DFT results

Within DD-r2SCANH, YSbS3 (space group P21/m) is found to have a theoretical E_g of 1.51 eV.

Within GGA-PBEsol, LaTiBN (space group P4/nmm) is found to have an average volume per atom of 14.8 Å^3/atom.

VMoSi3Ge (space group Cm) (+1.5% biaxial strain in the (100) plane) was studied in r²SCAN, where its theoretical E_g equals 0.00 eV.

Within mBJ, RbPbSbCl6 (space group P312) is found to have an effective mass of electrons of 1.47 m_e.

PbCdSe2 (space group R-3m) was studied in r²SCAN, where its lattice parameter a equals 4.194 angstrom, its unit cell dimension c equals 20.56 angstrom, its mass density equals 7.595 g/cm3, its avg. NN distance r_NN equals 2.921 angstrom, its smallest first-neighbour distance of lead equals 3.067 angstrom and its longest Pb–X distance (X = first-shell neighbor) equals 3.067 angstrom.

InAlPSb (space group Pmm2) (P = 3 GPa) was studied in r2SCAN+D4, where its average volume per atom equals 25.8 Å^3/atom.

Ti2Pt2GeSi (space group R3m) (-0.75% [0001] uniaxial strain) was studied in SevenNet-0 (machine-learned potential), where its average volume per atom equals 17.5 Å^3/atom.

Within LDA, TaMoAs2 (space group Imm2) is found to have a density of states N(E) averaged over approximately E_F ± 0.2 eV of 0.356 states/eV per atom, an average electron speed at the Fermi level of 4.756 10⁵ m/s, a shear modulus (VRH average) of 107.8 GPa, a Young's modulus (Voigt–Reuss–Hill average) of 275.3 GPa, a Poisson's ratio (Hill) of 0.277 and a longitudinal wave speed c_L in a polycrystal of 5.641 km/s.

Within HSE, ilmenite-type lithium metaniobate (space group R-3) (biaxially strained by +2% in the (11-20) plane) (remark: without LO-TO splitting) is found to have a highest optical phonon frequency at Γ of 807 cm^-1. Measurements on unstrained LiNbO3 (R-3) find a highest zone-centre phonon of 738 cm⁻¹ (powder, Raman scattering).

Within GGA-PBEsol, Cu2HgSiSe4 (space group I-42m) (remark: without LO-TO splitting) is found to have a highest optical phonon frequency at Γ of 399 cm^-1.

Within GGA-PBEsol, CaNiCuSi (space group P63mc) is found to have a min. optical phonon freq. at Γ (imag. as negative) of 59.52 cm^-1, a phonon-induced electrical resistivity parallel to the basal plane at 300 K of 6.251 μΩ·cm, an e-ph resistivity at 300 K (I ∥ c) of 62.51 μΩ·cm, an electron-phonon coupling strength λ of 0.234 and a mean free path of electrons at 300 K of 14.62 nm.

Within GGA-PBEsol, SrScTe3 (space group C2/m) is found to have a B_0 of 28 GPa.

BaSr3O3 (space group R3m) was studied in evGW0@r2SCAN, where its theoretical E_g equals 0.93 eV.

V3ZnC2 (space group P63/mmc) was studied in HSE, where its E_f equals -0.56 eV per atom.

Within HSE, NaMgP (space group P4/nmm) is found to have a theoretical E_g of 2.49 eV.

SrAgZn2Sn (space group Imm2) was studied in GGA-PBEsol, where its E_f equals -0.29 eV per atom.

Within r²SCAN, MgZnO2 (space group P3m1) (+2% biaxial strain in the (0001) plane, other dimensions held) is found to have an energy difference ΔE with respect to the unstrained lattice of 9.047 meV per atom and a direction-averaged in-plane stress σ_ip (positive for tension) of 6.021 GPa.

Ca2Au (space group I4/mmm) was studied in HISS (remark: doubtful), where its density of states N(E) averaged over approximately E_F ± 0.2 eV equals 0.591 states/eV per atom and its average electron speed at the Fermi level equals 6.021 10⁵ m/s.

Cs2SeI4 (space group I4/mmm) (biaxially strained by +1.5% in the (001) plane) was studied in r²SCAN (remark: without LO-TO splitting), where its highest optical phonon frequency at Γ equals 136 cm^-1.

Mg2BrI3 (space group Pm) (-1.5% [010] uniaxial strain) was studied in LDA (remark: without LO-TO splitting), where its highest optical phonon frequency at Γ equals 282 cm^-1.

Within PBEsol+DMFT, CrMoAu10 (space group C2/m) is found to have a largest paramagnetic-state d-shell local moment at long times of 4.478 Bohr magnetons and an instantaneous d-shell moment (maximum over sites) of 4.540 Bohr magnetons.

Within HISS, Pb2Zn2S3Te (space group Pm) is found to have a theoretical E_g of 2.46 eV.

LaYCu2 (space group P4/mmm) was studied in HSE, where its theoretical E_g equals 0.00 eV.

ZrNb2Si2C5 (space group P3m1) was studied in GGA-PBEsol, where its density of states N(E) averaged over approximately E_F ± 0.2 eV equals 0.341 states/eV per atom.

Within HSE, LaGdLu2Co4Si4 (space group Imm2) (remark: doubtful: it relaxed to a cell whose proportions differ from the given one's by over 8%) is found to have an average volume per atom of 17.9 Å^3/atom.

Ta3Co2Cu (space group P-3m1) was studied in MS1, where its density of states N(E) averaged over approximately E_F ± 0.2 eV equals 0.764 states/eV per atom.

MgCdZn2Te4 (space group I-4) was studied in r²SCAN, where its static k value equals 9.7.

VCu (space group P21/m) was studied in optB88-vdW, where its density of states N(E) averaged over approximately E_F ± 0.2 eV equals 0.911 states/eV per atom.

Lu2RuAgC (space group P4/mmm) was studied in GGA-PBEsol, where its density of states N(E) averaged over approximately E_F ± 0.2 eV equals 0.482 states/eV per atom, its shear modulus (VRH average) equals 67.93 GPa, its Young's modulus (Voigt–Reuss–Hill average) equals 173.8 GPa, its C11 equals 241.8 GPa, its C12 equals 33.24 GPa and its C13 equals 64.73 GPa.

Within LDA, WSSe (space group P-3m1) (biaxially strained by -0.8% in the (0001) plane) is found to have an energy difference ΔE with respect to the unstrained lattice of 2.164 meV per atom and a direction-averaged in-plane stress σ_ip (positive for tension) of -2.274 GPa.

TaNi6Sn (space group P4/mmm) (+2% biaxial strain in the (110) plane, other dimensions held) was studied in GGA-PBEsol (remark: without LO-TO splitting), where its highest optical phonon frequency at Γ equals 241 cm^-1.

Within LDA, MgAuIn (space group F-43m) is found to have a B_0 of 81 GPa.